Calculations on tetragonal Ga2CoNb [P4/mmm] (-3% strain along the [100] axis, no transverse cell relaxation) with HSE12s yield a calculated band gap of 0.00 eV.

Calculations on SnB [R3m] with DFT-r2SCAN yield a calculated band gap of 0.00 eV.

Calculations on rhombohedral GaIn3Se2S2 [R3m] (uniaxial strain ε = +3% along [11-20]) with HSE06+D3(BJ) yield a calculated band gap of 1.26 eV.

With mBJ, we obtain for trigonal Pt3Ti2ZrSi3 [P3m1] ((0001) plane strained biaxially by -1%) a calculated band gap of 1.15 eV.

Calculations on shandite-type In2Ni3Se2 ((11-20) plane strained biaxially by -0.75%) with DFT-HSE06 yield a calculated band gap of 0.00 eV.

With PBEsol+D3, we obtain for orthorhombic CaSnO3 (calcium tin oxide) [Cmcm] a calculated band gap of 2.24 eV. Experimentally, CaSnO3 (Pnma) has a band gap of 4.6 eV (powder, diffuse reflectance).

Calculations on orthorhombic PdY2Si [Amm2] with rev-vdW-DF2 yield a calculated band gap of 0.00 eV.

With DFT (LDA), we obtain for tetragonal NbMgSb [P4/nmm] a calculated band gap of 0.00 eV.

Calculations on monoclinic ZrHf7O4 [Cm] with DFT-r2SCAN yield a calculated band gap of 0.00 eV.

Calculations on monoclinic CuRbCl2 [C2/m] with DFT (LDA) yield a calculated band gap of 2.93 eV.

Calculations on orthorhombic YNaSeTe [I2_12_12_1] ((001) plane strained biaxially by +1.6%) with r²SCAN+D3(BJ)-ATM yield a calculated band gap of 2.52 eV.

With optB86b-vdW+U, we obtain for GdScO2 [R-3m] (at 8 GPa) a calculated band gap of 0.00 eV.

With DFT-r2SCAN, we obtain for Al4BNP4 [R3m] a calculated band gap of 0.92 eV.

Calculations on orthorhombic HgSe (mercuric selenide) [Pnma] with HSE06+D3(BJ) yield a calculated band gap of 0.84 eV. As measured, HgSe (F-43m) has a band gap of 0.0 eV (zero-gap material).

Calculations on tetragonal Zn2BaAs2 with mBEEF (remark: doubtful: the gap is so narrow that the bands may be crossed or inverted) yield a calculated band gap of 0.07 eV. In the lab, Zn2BaAs2 (I4/mmm) shows a band gap of 0.23 eV (tetragonal ThCr2Si2-type (beta), ceramic, four-probe dc conductivity).

Calculations on tetragonal Ge (germanium) [I4/mmm] with DFT (LDA) yield a calculated band gap of 0.00 eV.